Calculated properties

MgGa<sub>2</sub>SnN<sub>4</sub> (I-42m, No. 121) | Boltzmann equation in r2SCAN+rVV10 | relative coherence contribution to the lattice thermal conductivity at room temperature (BTE, r2SCAN) 0.21 % | ratio of largest to smallest principal lattice thermal conductivity at room temperature from the phonon Boltzmann equation at the r²SCAN level 1.00 | 300 K lattice thermal conductivity (LTC) in the lowest-κ direction from r2SCAN Boltzmann transport calculations 69.81 W m-1 K-1 | ⟨Γ/ω⟩ (phonon BTE, r2SCAN, 300 K) 0.39 % | direction-averaged lattice contribution to the thermal conductivity at room temperature from Boltzmann transport theory at the r2SCAN level 69.90 W m-1 K-1
SiS<sub>2</sub> (Fd-3m, No. 227) | r2SCAN | enthalpy of formation -0.6 eV/atom [measured: SiS2 (Ibam): formation enthalpy = -250 kJ/mol (298 K, thermochemical tables)]
Sc<sub>2</sub>ZrN<sub>3</sub> (Immm, No. 71) | r2SCAN | room-temperature resistivity 11 μΩ cm
La<sub>4</sub>MgSi<sub>3</sub>O<sub>13</sub> (P6<sub>3</sub>, No. 173) | r2SCAN | net spin moment 0.0 μB/atom
perovskite CaHfS<sub>3</sub> | r2SCAN+rVV10 | shear modulus of elasticity 46 GPa | Young's modulus 115 GPa
PaPt<sub>2</sub>Al (P6<sub>3</sub>/mmc, No. 194) | r2SCAN | enthalpy of formation -1.1 eV/atom
CuRhSnS<sub>4</sub> (Imma, No. 74) | HSE06 | phonon thermal conductivity in the direction of highest conductivity at room temperature from HSE06 Boltzmann transport calculations 6.92 W m-1 K-1
rhombohedral BiFeO<sub>3</sub> (R3c, No. 161) | r2SCANh | computed E<sub>gap</sub> 3.2 eV
V<sub>12</sub>CuGe<sub>3</sub> (Pmmm, No. 47) | r2SCAN | net spin moment 0.0 μB/atom
ZnBeO<sub>2</sub> (Pna2<sub>1</sub>, No. 33) | r2SCAN | Debye velocity v<sub>D</sub> 4.71 km/s | maximum speed of sound in any direction 8.38 km/s | lowest elastic wave velocity along any direction 3.90 km/s | characteristic acoustic impedance of the polycrystalline material 38.4 MRayl | minimum lattice thermal conductivity at room temperature (Cahill model) 1.54 W m-1 K-1
KGa<sub>3</sub> (I-4m2, No. 119) | r2SCAN | ρ<sub>calc</sub> 4.33 g/cm³ | formation energy ΔE<sub>cp</sub> relative to the most competing phases -10 meV atom⁻¹ | cohesive energy 2.57 eV/atom
ScHfN<sub>2</sub> (P4/mmm, No. 123) | r2SCAN | ρ<sub>calc</sub> 9.14 g/cm³ | formation energy ΔE<sub>cp</sub> relative to the most competing phases -5 meV atom⁻¹ | cohesive energy 7.10 eV/atom | N(E<sub>F</sub>) 0.21 per eV per atom
ordered SrIn<sub>0.5</sub>Al<sub>1.5</sub> (Cm, No. 8) | r2SCAN | net spin moment 0.0 μB/atom
Ag<sub>3</sub>BiTe<sub>4</sub> (C2/m, No. 12) | r2SCAN+rVV10 | avg. imaginary dielectric constant from band-to-band transitions (800–2500 nm) 28.0 | average C<sub>abs</sub>/V of a small sphere in water (λ = 700–1350 nm) 5.5 μm² per μm³ | average C<sub>abs</sub>/V of a small sphere in water (λ = 400–700 nm) 14.0 μm² per μm³
Cu<sub>2</sub>HgSiS<sub>4</sub> (I-42m, No. 121), temperature: 600, bands: hse06, carriers: holes, doping: 19 | derived from AMSET without the carriers' screening of phonons (r2SCAN's bands fitted to HSE06's, with spin-orbit coupling), and from the phonons' Boltzmann equation (r2SCAN) | figure of merit zT at 600 K and optimal hole doping, with κ<sub>l</sub> scaled from its 300 K value 0.97
MgAl<sub>2</sub>GeN<sub>4</sub> (I-42m, No. 121) | r2SCAN+rVV10 | net spin moment 0.0 μB/atom
rock-salt HfC (Fm-3m), (100) surface | r2SCAN | γ<sub>surf</sub> 1.9 J/m² [measured: HfC (phase not stated): mean surface energy = 2.13 J/m² (1723 K, multiphase equilibrium)]
MgHfN<sub>2</sub> (I4<sub>1</sub>/amd, No. 141) | r2SCAN | ρ<sub>calc</sub> 8.60 g/cm³ | formation energy ΔE<sub>cp</sub> relative to the most competing phases -159 meV atom⁻¹
BaSr<sub>2</sub>Ag<sub>4</sub> (Immm, No. 71), (105) surface plane | r2SCAN | work function Φ 2.8 eV
PdTeICl (P-1, No. 2) | r2SCAN+rVV10 | largest principal value of the r2SCAN BTE lattice thermal conductivity tensor at room temperature 3.20 W m-1 K-1
ZnGeBiAs (R3m) | r2SCAN+rVV10 | atomic volume 27 Å³ per atom
Ba<sub>4</sub>FeIrO<sub>8</sub> (Cmmm, No. 65) | r2SCAN | incompressibility 103 GPa
cubic spinel ZnIn<sub>2</sub>O<sub>4</sub> | HSE06 | computed E<sub>gap</sub> 3.0 eV
CdBeSi2N4 (I-4) | HSE06 | computed smallest valence-to-conduction band separation at the same k-point 4.93 eV
HgCdTeSe (R3m, No. 160) | HSE06 | computed E<sub>gap</sub> 0.4 eV
α-Ga<sub>2</sub>O<sub>3</sub> (R-3c, No. 167) | r2SCANh | net spin moment 0.0 μB/atom
Li5InSn (R3m) | r2SCAN+rVV10, with independent particles | film extinction coefficient at 193 nm 1.76 | refractive index n of the film at 193 nm 0.52 | film thickness required to reach an optical density of 3 at 193 nm 67 nm
Ba<sub>2</sub>TiOF<sub>6</sub> (Cc, No. 9) | r2SCAN+U+rVV10 | atomic volume 17 Å³ per atom [measured: volume = 15.49 Å³/atom (diffraction)]
BaAl (R-3m) | optB86b-vdW | ρ<sub>calc</sub> 3.39 g/cm³ | formation energy ΔE<sub>cp</sub> relative to the most competing phases 50 meV atom⁻¹ | N(E<sub>F</sub>) 0.48 per eV per atom [measured: BaAl (phase not stated): density = 3.924 g/cm³ (X-ray density)]
ordered NiSn<sub>0.25</sub>Ge<sub>0.75</sub> (Imm2, No. 44), (121) surface plane, nonmagnetic calculation | r2SCAN | γ<sub>surf</sub> 1.2 J/m²
Fe<sub>8</sub>Al (R-3, No. 148) | r2SCAN | largest atomic magnetic moment 2.76 μB | magnetisation μ<sub>0M</sub> 2.21 T | absolute DOS spin polarization at E<sub>F</sub> 33 % | energy advantage of parallel spin alignment over the best alternative arrangement 250 meV per magnetic atom
TlPdF<sub>6</sub> (C2/c, No. 15) | r2SCAN+rVV10 | ρ<sub>calc</sub> 6.41 g/cm³ | cohesive energy 3.24 eV/atom